Simulation summary

Lu4CGa2 (space group I4/mmm)
functional: PBEsol
volume: 21 Å³ per atom

intermetallic VIr4Pd3 (space group I4/mmm), in the unit cell of VIr4Ni3
functional: PET-OMat-S (machine-learned potential)
shear modulus (Hill average): 196.9 GPa
Young's modulus (Hill average): 516.6 GPa
elastic constant C11: 642.5 GPa
elastic constant C12: 324.7 GPa
elastic constant C13: 387.9 GPa
elastic constant C33: 640.3 GPa

barium cobalt copper nitride (Ba2CoCuN2) (space group Pmmm)
functional: HSE06
volume: 20 Å³ per atom

intermetallic Fe6Cu3PdNi2 (space group P4/mmm)
functional: PBEsol
bulk modulus: 192 GPa

magnesium silver hydride (Mg2AgH5) (space group Cmcm)
functional: PBEsol
hole mass (harmonic mean over directions): 0.416 m_e

ordered In0.2Al0.8P0.8As0.2 (space group I-4)
functional: r2SCAN
lattice constant a: 8.838 Å
lattice constant c: 5.598 Å
density: 3.202 g/cm³
mean distance to the nearest neighbour: 2.394 Å

InGa3Te2Se2 (space group Cm), -2% uniaxial strain along [010]
functional: HSE06+D3
volume: 29 Å³ per atom

HgAsSb (space group P3m1)
functional: r2SCAN
remark: doubtful: it relaxed to a cell whose proportions differ from the given one's by over 8%
elastic constant C44: 9.01 GPa
Poisson's ratio (Hill average): 0.286
longitudinal speed of sound in a polycrystal: 2.090 km/s
transverse speed of sound in a polycrystal: 1.144 km/s
elastic Debye temperature: 126.3 K

Ti2V2C3N (space group R-3m)
functional: WC
remark: doubtful: it includes the strain energy of another functional's geometry
formation energy: -1.1 eV per atom

ordered WSi1.5Ge0.5 (space group Amm2), uniaxial [100] strain of +2.4%
functional: LAK
density of states within about 0.2 eV of the Fermi level: 0.074 states/eV per atom

lutetium molybdenum carbide (Lu2Mo2C3) (space group C2/m), (001) plane strained biaxially by +1.5%
functional: r2SCAN
lattice constant a: 11.39 Å
lattice constant b: 3.385 Å
lattice constant c: 5.536 Å
density: 9.527 g/cm³
mean distance to the nearest neighbour: 2.146 Å
shortest distance from Lu to its first shell of neighbours: 2.344 Å

intermetallic LaNi4Pb (space group Cmmm)
functional: PBEsol+DMFT
largest lasting moment of a d shell in the paramagnet: 0.118 μB
largest instantaneous moment of a d shell: 1.010 μB
mass enhancement of the quasiparticles: 1.518

Ba2AgCuTe2F2 (space group P-4m2)
functional: PBEsol
hole mass (harmonic mean over directions): 0.466 m_e

Ba2GaO4 (space group I4/mmm)
functional: SevenNet-l3i5 (machine-learned potential)
elastic constant C44: 31.16 GPa
Poisson's ratio (Hill average): 0.300
longitudinal speed of sound in a polycrystal: 4.555 km/s
transverse speed of sound in a polycrystal: 2.433 km/s
elastic Debye temperature: 320.6 K

chalcopyrite CdGeAs2 (space group I-42d), -0.75% biaxial strain in the (110) plane
functional: HSE06
calculated smallest direct gap: 0.566 eV
expt.: unstrained CdGeAs2 (I-42d): band gap 0.57 eV

TaWNb2Si4P4 (space group I4mm)
functional: r2SCAN+SOC
density of states within about 0.4 eV of the Fermi level: 0.216 states/eV per atom

double perovskite LiLa2NbO6, (001) plane strained biaxially by -1.2%
functional: r2SCAN
energy relative to the unstrained cell: 2.229 meV/atom
mean in-plane stress, positive in tension: -2.114 GPa

Y3Te2Se2 (space group C2/m)
functional: r2SCAN+rVV10
formation energy: -1.9 eV per atom

Ni9ZnIn2 (space group P4/mmm)
functional: r2SCAN
remark: doubtful: it includes the strain energy of another functional's geometry
formation energy: -0.1 eV per atom

lithium zirconium rhodium germanide (LiZrRhGe) (space group F-43m)
functional: TASK
remark: doubtful
hole mass (harmonic mean over directions): 0.846 m_e

tetragonal zircon BiVO4 (space group I4_1/amd)
functional: LDA
calculated smallest direct gap: 2.307 eV

cubic double perovskite Ba2BiTaO6
functional: vdW-DF-cx
electron effective mass: 0.70 electron masses

ordered Ga0.25Al0.75P0.5Sb0.5 (space group Amm2)
functional: PBEsol
formation energy: -0.3 eV per atom

intermetallic TaCr5 (space group Cmmm)
functional: rev-vdW-DF2
calculated band gap: 0.0 eV